{"compound": "Co5Hf4Mg", "space_group": "P4/mmm, no. 123", "method": "PBEsol", "remark": "doubtful: two programs disagree under PBEsol", "refractive index at 589 nm": 3.396, "extinction coefficient κ (λ = 589 nm)": 3.022, "refractive index at 193 nm": 1.439, "extinction coefficient κ (λ = 193 nm)": 2.668}
{"compound": "C6F8O4", "space_group": "P-1, no. 2", "method": "rVV10", "remark": "without LO-TO splitting", "highest-frequency Γ mode without LO–TO splitting [cm^-1]": 1734}
{"compound": "ordered Cs0.25Rb0.25Li0.5Br", "space_group": "Imm2, no. 44", "system": "+3.6% shear strain between [100] and [010]", "method": "r2SCAN", "average nearest-neighbor distance [angstrom]": 2.780, "shortest bond length from Li to its first coordination sphere [angstrom]": 2.479, "first-shell Li bond distance (max.) [angstrom]": 2.612}
{"compound": "Fe11Si", "space_group": "Cmmm, no. 65", "system": "spins ferromagnetic", "method": "r2SCAN", "magnetization M [μB per atom]": 2.33}
{"compound": "ordered In0.25Ga0.75As0.25P0.25Sb0.5", "space_group": "I212121, no. 24", "method": "HSE12s", "computed Eg [eV]": 0.71}
{"compound": "Al6YBN8", "space_group": "P3m1, no. 156", "method": "PBEsol", "remark": "doubtful", "electron band mass [mₑ]": 1.64}
{"compound": "Tl2Hf5N3", "space_group": "R-3m, no. 166", "method": "r2SCAN", "DOS near EF (about ±0.2 eV) [states/eV per atom]": 0.348}
{"compound": "PtSnS4", "space_group": "P-3m1, no. 164", "method": "r2SCAN+D3(BJ)", "electron band mass [mₑ]": 0.61}
{"compound": "Mn3SeO8", "space_group": "P2, no. 3", "method": "r2SCAN", "remark": "not the ground state", "average Se-site bond length (6 nearest neighbors) [angstrom]": 1.977}
{"compound": "Re8V", "space_group": "I4/mmm, no. 139", "method": "PBEsol", "remark": "without LO-TO splitting", "highest-frequency Γ mode without LO–TO splitting [cm^-1]": 242}
{"compound": "TeAsI", "space_group": "C2/m", "method": "GW (G₀W₀@PBE)", "computed minimum direct energy gap [eV]": 1.356}
{"compound": "PbZr3C", "space_group": "Cmcm, no. 63", "system": "+1.6% biaxial strain in the (010) plane", "method": "PET-OMat-S (machine-learned potential)", "volume [A^3/atom]": 19.8}
{"compound": "In3LiP2Te2", "space_group": "P-4m2, no. 115", "method": "N12", "bulk modulus K [GPa]": 41}
{"compound": "C4H6N6O3", "space_group": "C2/c, no. 15", "system": "+2.4% biaxial strain in the (001) plane", "method": "EV93", "remark": "doubtful", "harmonic average of the effective mass of holes over crystal directions [mₑ]": 5.698}
{"compound": "MnBa2B2O6", "space_group": "R-3m, no. 166", "method": "HSE06", "remark": "not the ground state", "magnetization M [μB per atom]": 0.45}
{"compound": "ordered Fe2In0.5Ga0.5N", "space_group": "P-6m2, no. 187", "method": "PBEsol", "magnetization M [μB per atom]": 0.40}
{"compound": "V2CaSrO7", "space_group": "C2, no. 5", "system": "on the lattice of CaCdV2O7", "method": "HSE06", "average nearest-neighbor distance [angstrom]": 1.795, "average Sr-site bond length (6 nearest neighbors) [angstrom]": 2.449}
{"compound": "SnCoMg2", "space_group": "P63/mmc, no. 194", "method": "PBEsol+DMFT", "maximum PM-phase persistent d-shell moment [μB]": 0.204, "maximum equal-time d-shell moment [μB]": 1.322, "quasiparticle mass enhancement factor m*/mb": 1.374}
{"compound": "PbCoMg", "space_group": "P4/nmm, no. 129", "method": "PET-OMat-S (machine-learned potential)", "second-order elastic constant C44 [GPa]": 1.76, "νH": 0.378}
{"compound": "Sr2OTe", "space_group": "P4/nmm, no. 129", "method": "LDA", "electron band mass [mₑ]": 0.33}
{"compound": "CuAgPdO4", "space_group": "Imma, no. 74", "method": "PBEsol", "volume [A^3/atom]": 11.8}
{"compound": "pyrochlore-type lanthanum zirconate", "method": "M05", "computed minimum direct energy gap [eV]": 6.830}
{"compound": "GaMn2Ti", "space_group": "P4/mmm, no. 123", "method": "TM", "remark": "doubtful", "magnetization M [μB per atom]": 0.74}
{"compound": "ordered Sr0.5Ca0.5FeO2", "space_group": "I4/mmm, no. 139", "method": "AM05", "remark": "doubtful: it includes the strain energy of another functional's geometry", "formation energy per atom [eV per atom]": -1.99}
{"compound": "C6H16B2Cl4N2", "space_group": "P-1, no. 2", "system": "+4.5% biaxial strain in the (001) plane", "method": "PBE0", "computed Eg [eV]": 8.16}
{"compound": "SrMoO4 (strontium molybdate)", "space_group": "I41/amd, no. 141", "method": "LAK", "electron band mass [mₑ]": 1.18}
{"compound": "chalcopyrite-type CuPN2", "system": "+1.6% biaxial strain in the (100) plane, other dimensions held", "method": "HSE06", "average nearest-neighbor distance [angstrom]": 1.773, "shortest bond length from N to its first coordination sphere [angstrom]": 1.647, "first-shell N bond distance (max.) [angstrom]": 1.650}
{"compound": "PtTiTe4", "space_group": "P2/m, no. 10", "method": "PBEsol+DMFT", "maximum PM-phase persistent d-shell moment [μB]": 0.280, "maximum equal-time d-shell moment [μB]": 1.549, "quasiparticle mass enhancement factor m*/mb": 1.210}
{"compound": "C5H9Cl4Hg2NO2", "space_group": "P1", "method": "GAM", "computed Eg [eV]": 3.22}
{"compound": "ZnPd4Sr2Ge3", "space_group": "P-4m2, no. 115", "method": "LAK", "remark": "doubtful: it includes the strain energy of another functional's geometry", "formation energy per atom [eV per atom]": -0.60}
{"compound": "AlTa2V3", "space_group": "P4/mmm, no. 123", "method": "PET-OMat-S (machine-learned potential)", "volume [A^3/atom]": 15.5}
{"compound": "CsYHgSe3", "space_group": "Cmcm", "expt.": "volume 30.65 Å³/atom (153 K, diffraction)", "method": "HSE06", "volume [A^3/atom]": 32.2}